Compound  Space group  Functional  Mean atomic volume [Å^3/atom]  measured
BNiPr  P4/nmm, No. 129  MS2  17.3  -
Nd2Te5  Cmcm  r²SCAN+rVV10  31.1  volume 30.62 Å³/atom (diffraction)
B₂MgO₄  P2₁, No. 4  r²SCAN  8.3  -
Ge₂LaRe₄  Pnnm, No. 58  GGA-PBEsol  17.0  -
NbSb₄TiZn₂Zr₈  I4̄2m, No. 121  r²SCAN+rVV10  20.4  -
Hf18Si11N22  P-62m  r²SCAN  12.9  -
I₂O₃Pb₄  Pbam, No. 55  r²SCAN+rVV10  27.2  -
AlCd₂Mg₅Se₈Tl  P2₁/m, No. 11  r²SCAN  27.1  -
CsHf₅S₁₆Sc₂₅Se₃₂  P2/m, No. 10  r²SCAN+rVV10  26.1  -
CuNbSi  Pnma, No. 62  r²SCAN  13.9  -
ordered Mg₀.₇₅Zn₀.₂₅O  C2/m, No. 12  HSE  11.1  -
Ba₃₉Bi₁₆O₁₆Tc  I4/mmm, No. 139  r²SCANh  34.4  -
Hg2Co2O7  Fd-3m  r²SCAN  10.7  -
NdMgNi4  F-43m  r²SCAN  14.5  -
Co₂Hf₂Na₅O₂₄TlV₆  C2/c, No. 15  r²SCAN  12.7  -
AgAs₄C₁₂F₃₁N₁₂  P1, No. 1  HSE06+D3  13.8  -
GdHg₃₀LiS₂₄Se₈  Cm, No. 8  r²SCAN+rVV10  26.2  -
As₄CaK₄Li₂Si  I4̄2m, No. 121  r²SCAN+rVV10  25.9  -
beta-B₂Mo  -  r²SCAN  9.1  B2Mo (P6/mmm): volume 8.14 Å³/atom (diffraction)
Zr2TiN4  P2/m  r²SCAN  12.4  -
K₃NbS₃Te  Pm, No. 6  r²SCAN+rVV10  31.3  -
Al₂C₂HfNb₂  P3̄m1, No. 164  r²SCAN  14.4  -
B₂Co₅FeLu₂  P4/mbm, No. 127  r²SCAN  11.7  -
HfTe₂  P3̄m1, No. 164  optB86b-vdW  29.8  -
Ta2WC3  Pnma  r²SCAN  10.9  -
Ba₄O₉Ti₂  Pmma, No. 51  r²SCAN+rVV10  14.6  -
Y2RuIr  P4/mmm  r²SCAN  19.7  -
CHfMg₂N₄Ti₂  R3m, No. 160  DFT-LDA  10.0  -
CsGdO₁₆Sn₁₂Sr₂  P3, No. 143  r²SCAN  19.1  -
Ag₂Hg₇Nb₂Pb₅S₄  P3m1, No. 156  GGA-PBEsol  22.6  -
InLiN₄Si₂  Pc, No. 7  r²SCAN  10.8  -
GeSe₃Si  P2₁/c, No. 14  r²SCAN+D4  25.8  -